Simulation summary

trigonal WMoSe3Te (P3m1), -2.25% uniaxial strain along [1-100], other dimensions held by PBE+D3(BJ) (remark: without LO-TO splitting) -> highest optical phonon frequency at Γ 347 cm^-1
wurtzite GaAs (P63mc), +2.4% uniaxial strain along [0001] by MS2 (remark: without LO-TO splitting) -> highest optical phonon frequency at Γ 272 cm^-1; vs expt.: GaAs (P63mc): highest zone-centre phonon = 267 cm⁻¹ (nanostructure, Raman scattering at room temperature)
tetragonal Al2AsSb (P-4m2), on the lattice of Al2PSb by GGA-PBEsol (remark: without LO-TO splitting) -> highest optical phonon frequency at Γ 376 cm^-1
hexagonal MoSeTe (P-6m2), -2% biaxial strain in the (0001) plane by rev-vdW-DF2 (remark: without LO-TO splitting) -> highest optical phonon frequency at Γ 337 cm^-1
CuBS2 (R3m) by PET-OMat-S (machine-learned potential) (remark: without LO-TO splitting) -> highest optical phonon frequency at Γ 813 cm^-1
TaSe2 (P63/mmc), +1.5% biaxial strain in the (0001) plane by optB88-vdW (remark: without LO-TO splitting) -> highest optical phonon frequency at Γ 240 cm^-1
tetragonal ZrCuPb2 (P4/nmm) by GGA-PBE (remark: without LO-TO splitting) -> highest optical phonon frequency at Γ 160 cm^-1
monoclinic OsRuAs4 (P2/m), -1.5% uniaxial strain along [001] by GGA-PBE (remark: without LO-TO splitting) -> highest optical phonon frequency at Γ 309 cm^-1